Calculated properties

When AlGa3P2Bi2 in C2 is calculated with r2SCAN meta-GGA, the ΔEf is -0.24 eV/atom.
We ran DFT (PBEsol) on CaZnGa3 in I-4m2 and found that its elastic tensor component C33 is 147.2 GPa, its elastic tensor component C44 is 43.42 GPa, its νH is 0.245, its longitudinal sound speed in the polycrystalline material is 4.553 km s⁻¹, its shear sound speed (polycrystalline) is 2.647 km s⁻¹ and its θD from the mean sound velocity is 329.2 K.
We ran DFT (PBEsol) on Ta4AlW5 in P4/mmm and found that its density of states within about 0.2 eV of the Fermi energy is 0.712 states/eV per atom.
We ran r2SCAN meta-GGA on Cs2K2Cd4AsP3 in Cm and found that its ρ is 4.322 g/cc, its mean nearest-neighbor separation is 2.938 Å, its a-axis lattice constant is 22.87 Å, its lattice constant b is 4.452 Å, its cell length c is 7.706 Å and its ∠(a, c) of the conventional cell is 109.7 °.
We ran r2SCAN meta-GGA on ZrIrSb in F-43m (-2.4% biaxial strain in the (001) plane) and found that its strain energy is 21.83 meV atom⁻¹ and its ⟨σ∥⟩ (tension positive) is -7.015 GPa.
When TiN is calculated with DFT (PBEsol), the dimensionless electron–phonon coupling λel-ph is 0.672 and the electron mean free path (EMFP) at 300 K is 4.349 nm.
We ran rVV10 on XeF2 in I4/mmm (remark: without LO-TO splitting) and found that its highest optical phonon frequency at Γ is 450 cm⁻¹.
When Al4N3P in P3m1 is calculated with r2SCAN meta-GGA, the ρ is 3.011 g/cc, the mean nearest-neighbor separation is 1.943 Å, the a-axis lattice constant is 3.272 Å, the cell length c is 10.77 Å and the mean first-shell distance ⟨R⟩ for the Al site is 1.945 Å.
We ran DFT (PBEsol) on BeHg3S2Te2 in R3m and found that its average volume per atom is 26.6 Å³ per atom.
We ran DFT-LDA on PSF3 in Pmn21 (at 1.5 GPa) and found that its average volume per atom is 14.9 Å³ per atom.
When MgCd4Se5 in R3m (-1.2% biaxial strain in the (0001) plane) is calculated with HSE06 hybrid DFT, the average volume per atom is 28.1 Å³ per atom.
When BeSe in P4/nmm (+0.5% uniaxial strain along [100]) is calculated with r2SCAN+D3(BJ) (remark: without LO-TO splitting), the highest optical phonon frequency at Γ is 617 cm⁻¹. Experimentally, BeSe (F-43m) has a highest zone-centre phonon of 501 cm⁻¹ (film, Raman scattering).
When Sn3ZnSeTe3 in Amm2 is calculated with HSE06 hybrid DFT, the ΔEf is -0.32 eV/atom.
When Zr2AuAs4 in P-4m2 (on the lattice of Zr2CuAs4) is calculated with DFT (PBEsol), the calculated bandgap is 0.00 eV.
We ran PET-MAD-S 1.6 (machine-learned potential) on Cs2ZnPbCl6 in Fm-3m and found that its ΔEf is -1.79 eV/atom.
When InAs in I4/m is calculated with r2SCAN meta-GGA (remark: without LO-TO splitting), the highest optical phonon frequency at Γ is 150 cm⁻¹. Experiment gives InAs (zinc blende, F-43m) a highest zone-centre phonon of 218.7 cm⁻¹ (300 K, micro-Raman backscattering).
We ran rVV10 on ZnAu2F8 in C2/m (remark: without LO-TO splitting) and found that its highest optical phonon frequency at Γ is 564 cm⁻¹.
When CdZn3S3Se in R3m is calculated with Stillinger-Weber (force field), the bulk modulus is 82 GPa.
We ran HSE06 hybrid DFT on EuAl2GaSi in I4mm and found that its shear sound speed (polycrystalline) is 1.806 km s⁻¹ and its θD from the mean sound velocity is 223.9 K.
We ran r2SCAN+D3(BJ)-ATM+SOC on Cs3Ag3P2 in R-3m and found that its calculated min. direct gap is 1.784 eV.
When InGa2Ge in P4/mmm is calculated with DFT (PBEsol), the average volume per atom is 19.9 Å³ per atom.
We ran DFT (PBEsol) on Ca4Zn in I4/mmm and found that its ρ is 2.238 g/cc, its mean nearest-neighbor separation is 3.373 Å, its a-axis lattice constant is 3.717 Å, its cell length c is 24.24 Å and its mean first-shell distance ⟨R⟩ for the Ca site is 3.706 Å.
When NiCu2Al in I4/mmm is calculated with MACE-MPA-0 (machine-learned potential), the elastic tensor component C44 is 87.25 GPa and the νH is 0.346.
When TiO2-II (+1.2% uniaxial strain along [010]) is calculated with r2SCAN meta-GGA, the lowest Γ-point phonon frequency excluding acoustic modes (imaginary reported as negative) is 146.1 cm⁻¹, the one-third of the trace of the high-frequency dielectric tensor is 6.657 and the directionally averaged long-wavelength refractive index is 2.580. Experimentally, unstrained TiO2 (P42/mnm) has an electronic permittivity of 6.34 (average over crystal directions). Experimentally, unstrained TiO2 (anatase, I41/amd) has a refractive index of 2.52.